First-principles data

Compound & Symmetry & Case & Method & Remark & V/N [A^3/atom] & experimental value \\
\hline
monoclinic Ga6AlP2As5 & Cm, No. 8 & uniaxial [100] strain of +0.5% & SevenNet-l3i5 (machine-learned potential) & - & 22.8 & - \\
Pd & - & - & revPBE & - & 15.6 & volume = 14.71 Å³/atom (diffraction) \\
rhombohedral Zr2Ti4NbN7 & R-3m, No. 166 & +1% biaxial strain parallel to (0001) & PET-OMAD-S (machine-learned potential) & - & 10.3 & - \\
3C-SiC & - & -2% biaxial strain parallel to (001) & PET-MAD-S 1.6+D3(BJ) (machine-learned potential) & - & 10.0 & unstrained SiC (F-43m): volume = 10.35 Å³/atom (diffraction) \\
rhombohedral In4AlP5 & R3m, No. 160 & - & LDA & - & 23.9 & - \\
cubic SrHfO3 & Pm-3m, No. 221 & P = 12 GPa & PBE & - & 13.4 & - \\
Cd4Hg2SSe5 & P3m1 & +0.8% biaxial strain in the (11-20) plane & PBE & - & 29.6 & - \\
rock-salt GaN & - & uniaxial [111] strain of +0.8% & r2SCAN & - & 9.5 & unstrained GaN (P63mc): volume = 11.52 Å³/atom (diffraction) \\
orthorhombic Au2In2SnSb & Pmm2, No. 25 & - & PBE & - & 26.0 & - \\
orthorhombic BaTiO3 & Amm2, No. 38 & -2.4% biaxial strain parallel to (100) & revPBE & - & 13.4 & unstrained BaTiO3 (Amm2): volume = 12.87 Å³/atom (diffraction) \\
monoclinic InAlGa2O6 & Cm, No. 8 & uniaxial [100] strain of +1.2% & SevenNet-l3i5 (machine-learned potential) & - & 11.8 & - \\
trigonal Mo3VS7Se & P3m1, No. 156 & -0.5% biaxial strain parallel to (0001) & LDA & doubtful & 16.8 & - \\
MnFe3 & Cmmm & - & PBE & - & 11.3 & - \\
orthorhombic Ta2Nb2AsP3 & Pmm2, No. 25 & uniaxial [100] strain of -1.2% & PBEsol & - & 15.8 & - \\
trigonal InGa5P5As & P3m1, No. 156 & - & revPBE & - & 23.0 & - \\
monoclinic GeSi2N4 & P21/m, No. 11 & -3% biaxial strain parallel to (001) & PBEsol & - & 10.7 & - \\
Sn5MgO6 & P4mm & at 8 GPa & PBE+D3(BJ) & - & 14.8 & - \\
monoclinic Ga6SbBi5 & Cm, No. 8 & uniaxial [010] strain of -4.5% & PET-MAD-S 1.6 (machine-learned potential) & - & 30.9 & - \\
Cu2InAlO4 & P-3m1 & - & WC & - & 11.9 & - \\
monoclinic CdHfSi2O7 & C2, No. 5 & - & PBEsol & - & 12.2 & - \\
B2 PdAl & Pm-3m, No. 221 & -1% biaxial strain parallel to (110) & PBE & - & 14.4 & - \\
MnCoPdNi & Pmm2 & +1.5% biaxial strain in the (100) plane & PBEsol & - & 12.5 & - \\
fluorite ZrO2 & - & P = 4 GPa & PET-OMAD-S (machine-learned potential) & - & 10.6 & ZrO2 (Fm-3m) at ambient pressure: volume = 10.99 Å³/atom (diffraction) \\
orthorhombic Fe3Ni5 & Pmm2, No. 25 & -0.5% biaxial strain parallel to (001) & MEAM (force field) & - & 11.3 & - \\
rock-salt NaF & - & - & PBEsol & - & 12.5 & volume = 12.44 Å³/atom (303 K, diffraction) \\
vacancy-ordered double perovskite Cs2WCl6 & Fm-3m, No. 225 & - & PBE & - & 32.8 & volume = 29.87 Å³/atom (293 K, diffraction) \\
orthorhombic MnFeNi2 & Pmmm, No. 47 & -1% biaxial strain parallel to (100) & MEAM (force field) & - & 11.5 & - \\
monoclinic Zn2SO4 & P2/c, No. 13 & +1.5% biaxial strain parallel to (001) & LDA & - & 13.5 & - \\
cubic Ti3Mo & Fm-3m, No. 225 & - & MACE-MPA-0 (machine-learned potential) & - & 16.2 & - \\
α-SnO & P4/nmm, No. 129 & - & PBE+D3 & - & 18.6 & volume = 18.13 Å³/atom (296 K, diffraction) \\
CuPt-ordered In2PAs & - & uniaxial [0001] strain of +1% & PBE+D3(BJ) & - & 27.4 & - \\
rhombohedral Al4HfZrC5 & R3m, No. 160 & -3% biaxial strain parallel to (0001) & r2SCAN & - & 11.3 & - \\